cubic AgAlCuRh (#216) by DFT (PBEsol) → cell volume per atom 14 Å³/atom
tetragonal barium titanium sulfide (#99) by DFT (PBE) → cell volume per atom 23 Å³/atom [experiment: BaTiS3 (P63/mmc): volume = 22.92 Å³/atom (diffraction)]
orthorhombic Cd<sub>5</sub>S<sub>4</sub>Se (#44), uniaxial strain ε = -2.4% along [001] by DFT (PBEsol) → cell volume per atom 25 Å³/atom
GeSc2Te4 (I-4m2), at 4 GPa by MACE-MPA-0 (machine-learned potential) → cell volume per atom 27 Å³/atom
tetragonal Fe<sub>2</sub>Ge<sub>2</sub>La (#139) by DFT (PBEsol) → cell volume per atom 17 Å³/atom
graphite (carbon) (#194), ε<sub>biax</sub> = +1% in the (0001) plane by DFT-LDA → cell volume per atom 9 Å³/atom [experiment: unstrained C (P63/mmc): volume = 8.82 Å³/atom (diffraction)]
tetragonal CoFe<sub>2</sub>Pd (#123) by PET-OMat-S (machine-learned potential) → cell volume per atom 13 Å³/atom
paraelectric LN (#167), ε<sub>biax</sub> = +0.5% in the (11-20) plane by PET-OMat-S (machine-learned potential) → cell volume per atom 11 Å³/atom [experiment: unstrained LiNbO3 (R-3c): volume = 10.29 Å³/atom (diffraction)]
trigonal Cu<sub>2</sub>GaO<sub>4</sub>Sc (#149), ε<sub>biax</sub> = +3% in the (0001) plane by PET-OMAD-S (machine-learned potential) → cell volume per atom 12 Å³/atom
rhombohedral LuO<sub>3</sub>Y (#167) by MACE-MPA-0 (machine-learned potential) → cell volume per atom 14 Å³/atom
tetragonal BaO<sub>6</sub>PbRu<sub>2</sub> (#121) by SevenNet-l3i5 (machine-learned potential) → cell volume per atom 13 Å³/atom
rhombohedral C<sub>3</sub>Ge<sub>2</sub>Sn<sub>5</sub> (#160) by DFT-LDA → cell volume per atom 19 Å³/atom
rhombohedral CuNbO<sub>3</sub> (#161) by MACE-MPA-0+D3(BJ) (machine-learned potential) → cell volume per atom 11 Å³/atom [experiment: CuNbO3 (C2/m): volume = 13.54 Å³/atom (diffraction)]
beta-tin(II) sulfide by rev-vdW-DF2 → cell volume per atom 24 Å³/atom [experiment: SnS (Pnma): volume = 24.54 Å³/atom (diffraction)]
orthorhombic GeHfO<sub>8</sub>Si<sub>2</sub> (#47), 20 GPa by DFT (PBEsol) → cell volume per atom 9 Å³/atom
Ba3VAlO6 (C2/c) by PBE+U → cell volume per atom 16 Å³/atom